## Mg$_{2}$Cd$_{3}$SeTe$_{4}$ (I4mm)
DFT-HSE06 results
remark: doubtful: it includes the strain energy of another functional's geometry
formation energy: -0.64 eV per atom

## C$_{30}$H$_{12}$O$_{4}$ (P-1)
r2SCAN+rVV10 results
calculated band gap: 1.53 eV
measured: C30H12O4 (P-1): optical gap = 2.2 eV (film, UV-vis absorption onset)

## V$_{2}$Si$_{2}$O$_{7}$ (Fd-3m)
rSCAN results
magnetic moment: 0.36 μB per atom

## GaAl$_{3}$P$_{3}$As (R3m)
TPSS results
electron effective mass: 0.33 electron masses